DFT (LDA) gives RhMg (space group No. 166) a density of states within about 0.4 eV of the Fermi energy of 0.757 states/eV per atom.
AM05 gives B3P2Sb (space group No. 44) (at a pressure of 4 GPa) a calculated minimum vertical band gap of 0.754 eV.
DFT-r2SCAN gives Ta4Nb4Ni3Pd (space group No. 107) a B_0 of 202 GPa.
DFT-r2SCAN predicts that SrAuSi (space group No. 51) has a V/N of 24.6 Å³/atom.
DFT-r2SCAN predicts that Bi2S3 (space group P21/m) (remark: without LO-TO splitting) has a highest-frequency Γ mode without LO–TO splitting of 271 1/cm.
PBEsol on HSE06 bands + spin-orbit coupling gives ScInN2 (space group R-3m) (+0.8% biaxial strain in the (0001) plane) an electron mobility averaged over all directions at 300 K of 103.5 cm²/(V s), an electron mobility at 300 K averaged over directions in the strained plane of 101.9 cm²/(V s), a μ_e at 300 K (⊥ strained plane) of 106.7 cm²/(V s), a μ_h (300 K, directional average) of 103.3 cm²/(V s), a mean mobility of holes parallel to the strained plane at 300 K of 103.3 cm²/(V s) and a hole mobility μ_⊥ at 300 K (perpendicular to the strain plane) of 103.3 cm²/(V s).
OFR2 gives NiAuAg2 (space group No. 160) (remark: doubtful) a net magnetic moment μ of 0.09 μB/atom.
DFT (LDA) gives hexagonal LiO (space group No. 194) ((11-20) plane strained biaxially by -1%) a calculated minimum vertical band gap of 2.170 eV. When unstrained LiO (P63/mmc) is measured, the optical gap is 3.0 eV (powder, 295 K, UV/Vis diffuse reflectance).
PBEsol on HSE06 bands + spin-orbit coupling predicts that 3R-MoTe2 (space group R3m) has a μ_h (300 K, directional average) of 63.70 cm²/(V s) and a hole mobility perpendicular to the c axis at 300 K of 84.02 cm²/(V s).
BEEF-vdW predicts that NbRh4Al5 (space group No. 123) (at the lattice parameters of NbNi4Al5) has a density of states within about 0.2 eV of the Fermi energy of 0.296 states/eV per atom.
r2SCAN+rVV10 gives PdSeO3 (space group No. 11) ((001) plane strained biaxially by -1.6%) a V/N of 14.8 Å³/atom. When unstrained PdSeO3 (P21/m) is measured, the volume is 15.14 Å³/atom (193 K, diffraction).
DFT-PBEsol predicts that Ga2AlN2As (space group No. 8) (at the lattice parameters of Ga2AlN2P) has a density of states within about 0.2 eV of the Fermi energy of 0.072 states/eV per atom.
DFT-HSE06 gives Sr2GeO4 (space group P21/c) a calculated minimum vertical band gap of 5.489 eV.
DFT-r2SCAN gives V2RuNiSn2 (space group No. 122) (at the lattice parameters of Ta2RuNiSn2) (remark: without LO-TO splitting) a highest-frequency Γ mode without LO–TO splitting of 248 1/cm.
DFT-HSE06 predicts that Zr2GaC MAX phase has a calculated electronic band gap of 0.00 eV.
SG4 predicts that AlN (space group No. 225) has a calculated electronic band gap of 4.57 eV. In the lab, AlN (phase not stated) shows a band gap of 6.2 eV (extrapolated to 0 K, Varshni fit).
DFT-PBEsol gives LaCaAuAg (space group No. 216) a Debye characteristic temperature from elastic data of 190.5 K.
DFT-r2SCAN predicts that KRhS2 (space group No. 164) (remark: without LO-TO splitting) has a highest-frequency Γ mode without LO–TO splitting of 327 1/cm.
DFT (LDA) predicts that NiAlO3 (space group No. 148) (remark: doubtful: it includes the strain energy of another functional's geometry) has an enthalpy of formation of -2.10 eV atom⁻¹.
DFT-r2SCAN gives MgZnSe2 (space group No. 160) (remark: without LO-TO splitting) a highest-frequency Γ mode without LO–TO splitting of 296 1/cm.
PBEsol+D3(BJ)-ATM predicts that CuAlCl4 (space group No. 5) has a V/N of 22.2 Å³/atom. In experiments on CuAlCl4 (Pna21), the volume is 25.06 Å³/atom (293 K, diffraction).
DFT-HSE06 gives V4GaGeC2 (space group No. 187) an elastic modulus C33 of 323.4 GPa, an elastic modulus C44 of 175.9 GPa, a ν_VRH of 0.251, a v_L (polycrystal) of 7.493 km/s, an aggregate shear-wave velocity V_S of 4.321 km/s and a Debye characteristic temperature from elastic data of 632.3 K.
PET-MAD-S 1.6+D3(BJ) (machine-learned potential) gives NaHgPS4 (space group No. 82) an enthalpy of formation of -0.61 eV atom⁻¹.
DFT-HSE06 predicts that Sr3Ca3Ga4As8 (space group No. 5) has a V/N of 25.8 Å³/atom.